GdGa2 (P6/mmm): theory against experiment

### Formation energy
| source | value | notes |
|---|---|---|
| DFT (PBE) | -0.653 eV/atom | calculated |
| DFT (PBEsol) | -0.704 eV/atom | calculated |
| PET-OMat-S (machine-learned potential) | -0.658 eV/atom | calculated |
| r2SCAN meta-GGA | -0.744 eV/atom | calculated |
| measured | -218.4 kJ/mol, or -0.7545 eV/atom | formation enthalpy, high-temperature direct synthesis calorimetry |

### Lattice constant c
| source | value | notes |
|---|---|---|
| DFT (PBEsol) | 4.072 Å | calculated |
| measured | 4.137 Å | AlB2 type |
| measured | 4.141 Å | AlB2 type, X-ray diffraction |

### Volume
| source | value | notes |
|---|---|---|
| DFT (PBEsol) | 20.61 Å³/atom | calculated |
| PET-OMat-S (machine-learned potential) | 21.63 Å³/atom | calculated |
| DFT (PBE) | 21.67 Å³/atom | calculated |
| MACE-MPA-0 (machine-learned potential) | 21.61 Å³/atom | calculated |
| r2SCAN meta-GGA | 21.27 Å³/atom | calculated |
| measured | 21.30 Å³/atom | diffraction |